With PBEsol, we obtain for tetragonal Hf2TaSi2 in P4/mbm a theoretical band gap of 0.00 eV.
With rev-vdW-DF2, we obtain for trigonal tungsten hexachloride (WCl6) in P-31m a volume of 25.1 Å3/atom. As measured, WCl6 (R-3) has a volume of 25.50 Å³/atom (diffraction).
With r2SCAN, we obtain for monoclinic ZrPd2PtSi4 in Pm (cell parameters taken from ZrPd2NiSi4) a DOS within ~0.2 eV of EF of 0.351 states/eV per atom.
With MACE-MPA-0 (machine-learned potential), we obtain for hexagonal Y3MnAl3Sn2 in P-62m a polycrystalline shear modulus in the Voigt-Reuss-Hill approximation of 43.66 GPa, a Young's modulus (Voigt–Reuss–Hill average) of 109.6 GPa, an elastic modulus C11 of 111.1 GPa, an elastic modulus C12 of 47.02 GPa, an elastic modulus C13 of 53.40 GPa and an elastic modulus C33 of 150.1 GPa.